First-principles data

[GGA-PBE] Ge2SnSiO8 (Pmmm, #47): directional harmonic mean hole mass ⟨1/mh*⟩⁻¹ = 1.492 m_0
[rSCAN] (11-20) wurtzite AlSb surface (P63mc, #186), 6.5 Å slab: ionization potential = 5.3 eV [measured: AlSb (phase not stated): ionisation energy = 5.22 eV (photothreshold)]
[HSE06@PBE] Cs2PdBr4 (P4/mmm), Se substituting for Br, 1 in 16: theoretical energy of the lowest unoccupied state relative to the highest occupied state = 1.385 eV, net μ_spin per cell = 1 μ_B, maximum site-projected spin moment = 0.329 μ_B
[r²SCAN] rhombohedral BaTiO3 (R3m): volume = 13 A^3/atom [measured: volume = 12.83 Å³/atom (diffraction)]
[GGA-PBE] (110) TiMoN surface (I41md, #109), 5.9 Å slab: DOS near EF (about ±0.2 eV) = 0.957 states/eV per atom
[GGA-PBEsol] HfPtSe2Te2, neutral Te-on-Se antisite defect (next to 1 Hf and 2 Pt) in a sheet, 36 atoms/cell: out-of-plane distance between the outermost atoms = 3.697 Å, avg. 1NN radial relaxation around the defect (+ outward, − inward) = 0.050 Å, maximum atomic displacement in the host lattice = 0.127 Å
[GGA-PBE] ordered Si0.5Ge0.25Sn0.25 (R3m, #160), neutral native Si interstitial, 52-atom supercell, elemental reference states (remark: doubtful): E_f = 2.7 eV
[PW91] Au2Cu3Al5 (C2/m, #12) (remark: doubtful: it includes the strain energy of another functional's geometry): ΔEf = -0.3 eV per atom
[MACE-MPA-0 (machine-learned potential)] Pb4HfTiSn2O12 (I4mm, #107): ΔEf = -2.1 eV per atom
[r²SCAN] MgCNi3 (Pm-3m), B substituting for C, 1 in 8 (remark: doubtful: it includes the strain energy of another functional's geometry): ΔE_sub = -0.5 eV
[PBEsol+SOC] Pb5Ge3Se8, sheet (remark: doubtful): EA = 3.4 eV
[HSE] cubic ScN: theoretical energy gap = 0.9 eV [measured: band gap = 0.9 eV]
[PET-OMAD-S (machine-learned potential)] (11-20) wurtzite GaAs surface (P63mc, #186), 10.0 Å slab: surface energy per unit area = 0.6 J/m2 [measured: GaAs (zinc-blende, F-43m): surface energy = 0.86 J/m² ((110) face)]
[GGA-PBE] NbMoO4 (P21/c): DOS near EF (about ±0.4 eV) = 0.416 states/eV per atom, spin polarisation of the electronic states near the Fermi level = 56.59 %, maximum site-projected spin moment = 2.142 μ_B
[r²SCAN] InGaAs2 (Amm2): directional harmonic mean hole mass ⟨1/mh*⟩⁻¹ = 0.062 m_0
[r²SCAN] (10-10) wurtzite ZnSe surface, 10.5 Å slab: EA = 3.7 eV [measured: ZnSe (F-43m): electron affinity = 4.09 eV (approximate value)]
[DFT-LDA] (001) CaMgO4 surface (P21/c, #14), 7.7 Å slab: ionization potential = 4.9 eV
[GGA-PBE] (010) Ta3CN2 surface (Amm2, #38), 4.6 Å slab: average nearest-neighbour interatomic distance = 2.024 Å, vertical distance between the film's topmost and bottommost nuclei = 3.504 Å, minimum nearest-neighbour distance = 1.997 Å
[GGA-PBEsol] FePd (P63/mmc): DOS near EF (about ±0.2 eV) = 0.877 states/eV per atom, average vF = 3.528 10⁵ m/s, spin polarisation of the electronic states near the Fermi level = -68.14 %, isotropic shear modulus μ (Hill approximation) = 71.45 GPa, E_VRH = 190.8 GPa, C11 = 286.6 GPa
[r²SCAN] (111) fcc Al surface, 4.7 Å slab: work function = 4.2 eV [measured: work function = 4.25 eV (fcc, (111) face)]
[GGA-PBE] A15 Nb3Pb (Pm-3n, #223), neutral H at an interstitial site, 32 atoms/cell (remark: doubtful): DOS near EF (about ±0.4 eV) = 0.954 states/eV per atom
[r²SCAN] ordered Nb0.5Ta0.5Si (Pmm2, #25), Pb on the Ta site, 1 of 8 replaced (remark: doubtful: it includes the strain energy of another functional's geometry): ΔE_sub = 3.7 eV
[GGA-PBE] (001) rock-salt InN surface, 20.9 Å slab (remark: doubtful): DOS near EF (about ±0.2 eV) = 0.042 states/eV per atom
[WC] (111) simple cubic Ge surface, 6.2 Å slab: work function = 4.7 eV [measured: Ge (Fd-3m): work function = 4.8 eV (single crystal, (111) face, photoelectric)]
[TPSS] TiMo2IrO8 (P2/m): net spin moment = 0.2 μ_B/atom
[GGA-PBE] FeNiSn2 (P6/mmm, #191): calculated density = 8.133 g/cm^3, average nearest-neighbour interatomic distance = 2.654 Å, cell parameter a = 5.315 Å, unit cell dimension c = 8.810 Å, average bond length from Ni to its 10 closest atoms = 2.655 Å
[DFT-LDA] (010) ordered Sc0.75Al0.25N surface (C2/m, #12), 7.7 Å slab (remark: doubtful: it includes the strain energy of another functional's geometry): surface energy per unit area = 3.1 J/m2
[vdW-DF-C09] SnSi2Ge3 (P3m1, #156), neutral Si-on-Ge antisite defect (next to 3 Si and 1 Sn), 24-atom supercell, elemental reference states (remark: doubtful: it includes the strain energy of another functional's geometry): E_f = 0.1 eV
[PET-OMat-S+D3(BJ) (machine-learned potential)] MnBi2Se2Te2 (R3m): volume = 28 A^3/atom
[GGA-PBEsol] (100) TiMoSi2 surface (Pmn21, #31), 7.9 Å slab: surface energy per unit area = 2.2 J/m2
[HSE06@PBE] rock-salt RbF (Fm-3m), (001) surface, 11.5 Å film: theoretical energy gap = 6.7 eV [measured: bulk RbF (NaCl structure, Fm-3m): band gap = 10.3 eV]
[MACE-MPA-0 (machine-learned potential)] RuFe2Pd (P4/mmm, #123) (remark: not the ground state): volume = 14 A^3/atom